PbZrP₂O₈ (C2/m); HSE06 hybrid DFT; calculated electronic band gap: 5.84 eV
Heusler Ni₂CuSn, +1.5% strain along [001], no Poisson relaxation; r2SCAN meta-GGA; calculated electronic band gap: 0.00 eV
C₄H₄TlI₃N₂ (P1̄), at a pressure of 4 GPa; HSEsol; calculated electronic band gap: 2.26 eV
HI₃ (P2₁/m), at a pressure of 1.5 GPa; sX-LDA; calculated electronic band gap: 0.97 eV
Sc₂FeAlC (P4/mmm), at a pressure of 3 GPa; MVS; calculated electronic band gap: 0.00 eV
Ni₅Au (P4/mmm); HSE06 hybrid DFT; calculated electronic band gap: 0.00 eV
V₇Co (Im3̄m); r2SCAN-L; calculated electronic band gap: 0.00 eV
C₂H₆Cl₂SO (P2₁), at a pressure of 6 GPa; HSE06+D3(BJ); calculated electronic band gap: 3.73 eV
Si₂HCl₅ (P2₁/c); DD-RSH-CAM; calculated electronic band gap: 8.47 eV
AgCuHgSnTe4 (I-4), +1.5% uniaxial strain along [100]; HSE06 hybrid DFT; calculated electronic band gap: 0.23 eV
CdI2-type HfSe₂, +1.5% strain applied along the [11̄00] axis; DFT-LDA; calculated electronic band gap: 0.35 eV [experiment: unstrained HfSe2 (P-3m1): band gap 1.1 eV]
CsLiZrF₆ (P312), biaxially strained by -1.5% in the (0001) plane; DSH; calculated electronic band gap: 12.99 eV
ZnTe (P6₄22), at a pressure of 6 GPa; HSE06 hybrid DFT; calculated electronic band gap: 1.55 eV [experiment: ZnTe (phase not stated) at ambient pressure: band gap 2.26 eV (300 K, direct; zincblende and wurtzite not distinguished)]
Pb2ScBiSn2O9 (Cmmm), on the lattice of Ba2ScBiSn2O9; DFT (PBEsol); calculated electronic band gap: 1.87 eV
PbBi₂HfO₆ (R3), keeping the CaBi₂HfO₆ lattice; r2SCANh; calculated electronic band gap: 3.09 eV
CH₆N₄O₄ (P2₁/c), at a pressure of 8 GPa; DD-r2SCANH (remark: doubtful: the step to a band edge, which was taken from another method's bands, may not hold here); calculated electronic band gap: 4.68 eV
Co8NiAg (P3m1); DFT (PBEsol); calculated electronic band gap: 0.00 eV
ZnHgSSe (P3m1); LDA (VWN) (remark: doubtful: the gap is so narrow that the bands may be crossed or inverted); calculated electronic band gap: 0.09 eV
InGaN2 (R3m), +2.4% shear strain between [11-20] and [1-100]; HSE06@PBE; calculated electronic band gap: 1.09 eV [experiment: In0.5Ga0.5N (alloy, wurtzite, P63mc): band gap 1.75 eV (film, 295 K, optical absorption)]
Ru₂In₃Pb (Pmma); rev-vdW-DF2; calculated electronic band gap: 0.00 eV
MgSn5Se6 (C2/m), +1.8% shear strain between [100] and [010]; HSE06 hybrid DFT; calculated electronic band gap: 0.44 eV
CaAu₂SiS₄ (I222), keeping the SrAu₂SiS₄ lattice; TASK; calculated electronic band gap: 2.63 eV
K₂SnBr₆ (Fm3̄m), keeping the K₂SnCl₆ lattice; HSE06 hybrid DFT; calculated electronic band gap: 1.84 eV
Rh₃CuAl₄ (P4/mmm); HSE06 hybrid DFT; calculated electronic band gap: 0.00 eV
Sc₂BiSb (P6̄m2); r2SCAN-L; calculated electronic band gap: 0.00 eV
Zr₄SnC₂Se (P6̄m2), biaxially strained by -2.25% in the (0001) plane; HSE06 hybrid DFT; calculated electronic band gap: 0.00 eV
N (P63/mmc), +2% biaxial strain in the (0001) plane; DD-r2SCANH; calculated electronic band gap: 14.57 eV [experiment: N2 (Pa-3): optical gap 8.5 eV (film, 6 K, VUV absorption)]
Co3Si (P63/mmc), +3% uniaxial strain along [0001], other dimensions held; WC; calculated electronic band gap: 0.00 eV [experiment: unstrained Co3Si (phase not stated): band gap 0 eV (metallic, no gap)]
ordered ZrS₀.₅Se₁.₅ (Pmm2); HSE06+D3(BJ) (remark: doubtful); calculated electronic band gap: 0.34 eV
Fe4CoBi4 (I4/m), on the lattice of Fe4CoSb4; r2SCAN meta-GGA; calculated electronic band gap: 0.00 eV
RbLiTeBr₄Cl₂ (C2); HSE06 hybrid DFT; calculated electronic band gap: 3.40 eV
ε-Co (P4₁32), biaxially strained by -4.5% in the (110) plane; r2SCAN meta-GGA; calculated electronic band gap: 0.00 eV [experiment: unstrained Co (phase not stated): band gap 0 eV (a metal, no gap)]